Simulation summary

Cu6Sn5 in #15
functional: DFT-HSE06
E_form: 0.0 eV/atom
experiment: formation enthalpy = -77.4 kJ/mol (η', 298 K)

Ba2TiGe2O8 in #35
functional: HSE06+D3
E_form: -2.6 eV/atom

PrRu4P12 in Im-3
functional: BLYP
E_form: -0.5 eV/atom

HfRh in #221
functional: DFT-HSE06
E_form: -1.0 eV/atom
experiment: formation enthalpy = -191.6 kJ/mol, or -0.9929 eV/atom (experimental value quoted from Topor and Kleppa)

B1 LaS
functional: vdW-DF2
E_form: -2.3 eV/atom
experiment: formation enthalpy = -455 kJ/mol (298 K, thermochemical tables)

CrB-type PrNi
functional: revPBE+D3
E_form: -0.2 eV/atom
experiment: formation enthalpy = -56.19 kJ/mol (powder, high-temperature direct synthesis calorimetry)

C1b MnPtSn
functional: DFT-PBEsol
E_form: -0.2 eV/atom

1T-TiS2 in #164
functional: PET-MAD (a learned potential that was trained on r2SCAN), at its own relaxed structure and not DFT's
E_form: -1.5 eV/atom
experiment: formation enthalpy = -407.1 kJ/mol, or -1.406 eV/atom (hexagonal, 298 K)

Sr2SnS3F2 in #62
functional: DFT-PBEsol
E_form: -2.2 eV/atom

OsGe2 in #12
functional: DFT-r2SCAN
E_form: -0.1 eV/atom

HgIn2Se4 in #82
functional: DFT-r2SCAN
E_form: -0.6 eV/atom

EuRu4Sb12 in #204
functional: r2SCAN+D3
E_form: -0.4 eV/atom

orthorhombic BeSiN2 in #33
functional: PBE0
E_form: -1.3 eV/atom

trigonal CsNO3
functional: HSEsol
E_form: -1.1 eV/atom
experiment: formation enthalpy = -506 kJ/mol (298 K)

BaCuSeF in #129
functional: PBE0
E_form: -2.3 eV/atom

C14 ScFe2
functional: DFT-r2SCAN
E_form: -0.1 eV/atom

Cu2ZnSiS4 in #31
functional: HSEsol
E_form: -0.7 eV/atom

L21 Ni2HfGa
functional: PET-OMat (a learned potential that was trained on PBE), at its own relaxed structure and not DFT's
E_form: -0.6 eV/atom

LuCo3B2 in #191
functional: HSE06+D3
E_form: -0.4 eV/atom

LuAu2 in #139
functional: DFT-r2SCAN
E_form: -0.9 eV/atom

magnetoplumbite (PbFe12O19)
functional: MS2
E_form: -1.4 eV/atom

ZnCr2O4 in Fd-3m
functional: DFT-PBE
E_form: -1.9 eV/atom
experiment: formation enthalpy = -1550 kJ/mol (298 K, thermochemical tables)

Sr2Nb2O7 in #36
functional: DFT-PBE
E_form: -2.9 eV/atom

chalcopyrite CdSnAs2
functional: DFT-PBE
E_form: -0.1 eV/atom
experiment: formation enthalpy = -60.7 kJ/mol, or -0.157 eV/atom